ordered Cd₀.₁₂₅Hg₀.₈₇₅S₀.₇₅Se₀.₂₅ (space group P3m1, No. 156); HSE; theoretical energy band gap 0.2 eV
ordered Hg₀.₆Cd₀.₄S (space group R3m, No. 160), in the Hg₃Zn₂S₅ lattice; HSE; theoretical energy band gap 1.0 eV
TaCoSe₅ (space group Cmcm, No. 63), uniaxial strain ε = +1.5% along [100]; HISS; theoretical energy band gap 0.0 eV
RuRhCo2Al4 (space group I4/mmm), -0.75% biaxial strain in the (001) plane; HSE; theoretical energy band gap 0.0 eV
Ba2OTe (space group P4/nmm), -1% biaxial strain in the (001) plane; rSCAN; theoretical energy band gap 2.2 eV; vs experiment: Ba2OTe (P4/nmm): optical gap 2.93 eV (for light polarised perpendicular to c, at an unstated temperature, by optical absorption, on a thin flake of a single crystal)
La₄H₁₁F (space group Cm, No. 8); GGA-PBEsol; theoretical energy band gap 1.0 eV
PdGeSi (space group P4/nmm, No. 129); HSE; theoretical energy band gap 0.0 eV
ZnGa2GeN4 (space group I-42m); N12; theoretical energy band gap 2.0 eV; vs experiment: ZnGa2GeN4 (alloy, P63mc): band gap 3.02 eV
C8H18As2O4 (space group C2/m), at 2 GPa; DD-RSH-CAM; theoretical energy band gap 7.4 eV
CdB₂O₄ (space group I4/m, No. 87); GLLB-SC; theoretical energy band gap 5.0 eV
NbPt₄S₆Se₄ (space group P3m1, No. 156), uniaxial strain ε = +2.4% along [112̄0]; rev-vdW-DF2; theoretical energy band gap 0.0 eV
ordered Sn₀.₅Ge₀.₅SSe (space group Cm, No. 8), -1% equibiaxial strain in (100); HSE06+D3; theoretical energy band gap 1.1 eV